DFT results

## Mg2Si in Fm-3m
PBE results
atomic volume: 21 Å3/atom
experiment: volume 21.34 Å³/atom (diffraction)

## B2 lead monoselenide
rev-vdW-DF2 results
atomic volume: 26 Å3/atom
experiment: PbSe (Fm-3m): volume 28.67 Å³/atom (298 K, diffraction)

## MnTe in P63/mmc, -1% biaxial strain in the (0001) plane
SevenNet-l3i5 (machine-learned potential) results
remark: doubtful: it relaxed to a cell whose proportions differ from the given one's by over 8%
atomic volume: 23 Å3/atom
experiment: unstrained MnTe (Fm-3m): volume 26.73 Å³/atom (diffraction)

## Ga3InSb4 in #160, external pressure of 2 GPa
PET-OMat-S (machine-learned potential) results
atomic volume: 30 Å3/atom

## rock-salt GaN in Fm-3m
r²SCAN results
atomic volume: 9 Å3/atom
experiment: GaN (P63mc): volume 11.52 Å³/atom (diffraction)

## AgIn2Sn2 in I4mm, -0.75% biaxial strain in the (001) plane
r²SCAN results
remark: doubtful: this method may have relaxed the cell to another structure than the given one
atomic volume: 25 Å3/atom

## Pb2BiAsS6 in C2/m
PET-OMat-S (machine-learned potential) results
atomic volume: 25 Å3/atom

## VTi3B4 in #6, (001)-plane biaxial strain: +2%
PBE results
atomic volume: 11 Å3/atom

## AlMoGe in #153, (0001)-plane biaxial strain: -1.2%
PBEsol results
atomic volume: 15 Å3/atom

## Al2GaInN4 in #6, (010)-plane biaxial strain: +1.2%
PET-MAD-S 1.6 (machine-learned potential) results
atomic volume: 12 Å3/atom

## HfMg2SiO6 in #146
r²SCAN+D3(BJ) results
atomic volume: 10 Å3/atom

## zirconium(IV) carbide in #160
PBE results
atomic volume: 16 Å3/atom
experiment: ZrC (Fm-3m): volume 12.98 Å³/atom (298 K, diffraction)

## Zn4MgO5 in #160, (0001)-plane biaxial strain: -2.25%
PET-OMAD-S (machine-learned potential) results
atomic volume: 12 Å3/atom

## Ti3ZrO8 in #8
CHGNet 0.3.0 (machine-learned potential) results
atomic volume: 13 Å3/atom

## CoSc3C4 in #71, -2% [100] uniaxial strain
LDA results
atomic volume: 10 Å3/atom
experiment: unstrained CoSc3C4 (Immm): volume 11.11 Å³/atom (293 K, diffraction)

## 3R-copper aluminum dioxide
PBEsol+U+D3 results
atomic volume: 10 Å3/atom
experiment: volume 10.04 Å³/atom (diffraction)

## cubic perovskite caesium magnesium fluoride, (001)-plane biaxial strain: +0.8%
PET-MAD-S 1.6 (machine-learned potential) results
atomic volume: 15 Å3/atom

## TlGeI3 in #11
PBE results
atomic volume: 42 Å3/atom

## germanium(IV) oxide in #181
MACE-MPA-0 (machine-learned potential) results
atomic volume: 17 Å3/atom
experiment: GeO2 (P42/mnm): volume 9.21 Å³/atom (diffraction)

## PbMn6GeC2 in #123
PBE results
atomic volume: 12 Å3/atom

## molybdenum in #229
r²SCAN results
atomic volume: 16 Å3/atom
experiment: volume 15.57 Å³/atom (diffraction)

## Be2HgCdS4 in #156, -1.5% [0001] uniaxial strain
PET-OMat-S (machine-learned potential) results
atomic volume: 20 Å3/atom

## boron nitride in #42, (010)-plane biaxial strain: +3%
GFN1-xTB (tight binding) results
atomic volume: 10 Å3/atom
experiment: unstrained BN (F-43m): volume 5.91 Å³/atom (diffraction)

## AlGa3N4 in #215, (001)-plane biaxial strain: -2%
GFN1-xTB (tight binding) results
atomic volume: 12 Å3/atom

## SnHfO4 in Cmmm
MACE-MPA-0 (machine-learned potential) results
atomic volume: 13 Å3/atom

## In4PAs3 in #115
GFN1-xTB (tight binding) results
atomic volume: 28 Å3/atom

## Hg4S2SeTe in #156
PET-OMat-S (machine-learned potential) results
atomic volume: 30 Å3/atom

## Al2SeS in #187
PBE+D3 results
atomic volume: 23 Å3/atom

## Co8NbTi3 in #160, (11-20)-plane biaxial strain: +3%
PBEsol results
atomic volume: 12 Å3/atom

## chalcopyrite CGSe in #122, (001)-plane biaxial strain: +1.5%
PBE results
atomic volume: 23 Å3/atom
experiment: unstrained CuGaSe2 (I-42d): volume 21.76 Å³/atom (293 K, diffraction)

## Zn4RbAs3 in #123, +1.6% [110] uniaxial strain
rev-vdW-DF2 results
atomic volume: 23 Å3/atom
experiment: unstrained Zn4RbAs3 (P4/mmm): volume 22.52 Å³/atom (200 K, diffraction)

## Zr3NbO8 in #166
SevenNet-0 (machine-learned potential) results
atomic volume: 11 Å3/atom